Calculated properties

TaMo3Se8 in Imm2 / r2SCAN+rVV10 / mean atomic volume: 21.0 Å³/atom
FeSn2TaO8 (iron tin tantalum oxide) in Immm / r2SCAN+rVV10 (remark: not the ground state) / mean atomic volume: 11.6 Å³/atom
Ag-Cu-Au compound AgCu3Au3 in I4mm / MACE-MPA-0 (machine-learned potential) / mean atomic volume: 15.5 Å³/atom
Zr2GaB (zirconium gallium boride) in R-3m / SevenNet-l3i5 (machine-learned potential) / mean atomic volume: 17.9 Å³/atom
Ti2PtSiGe in Immm / r2SCAN / mean atomic volume: 15.2 Å³/atom
Li2PbGeS3Se in Cc / HSE06 / mean atomic volume: 21.9 Å³/atom
LuInPbCl6 (lutetium indium lead chloride) in P312 / HSE06 / mean atomic volume: 34.3 Å³/atom
zinc silicate-V, biaxial ε_∥ = -3.6%, (100) plane / r2SCAN / mean atomic volume: 9.5 Å³/atom; vs observed: unstrained Zn2SiO4 (Imma): volume 9.90 Å³/atom (diffraction)
YbAu3B2 (ytterbium gold boride) in P6/mmm / SG4 / mean atomic volume: 15.0 Å³/atom
Hf3SSe5 in P31m / r2SCAN+D3(BJ) / mean atomic volume: 24.7 Å³/atom
TiTaNbN3 in P3m1 / LAK / mean atomic volume: 10.7 Å³/atom
Co-Pt compound CoPt7 in Fm-3m, biaxial ε_∥ = -1%, (001) plane / LDA / mean atomic volume: 14.2 Å³/atom
Ni-Cu-Ag-Ga compound Ni6CuAgGa4 in I4/mmm / BEEF-vdW / mean atomic volume: 12.8 Å³/atom
C26H8F4N4S2 in P2_1/c / r2SCAN+D3(BJ) / mean atomic volume: 11.5 Å³/atom; vs observed: volume 12.05 Å³/atom (298 K, diffraction)
Ti3ZrS3Se5 in Cm, P = 4 GPa / r2SCAN+D3(BJ) / mean atomic volume: 19.9 Å³/atom
LiZrIrSi in F-43m / LDA / mean atomic volume: 14.2 Å³/atom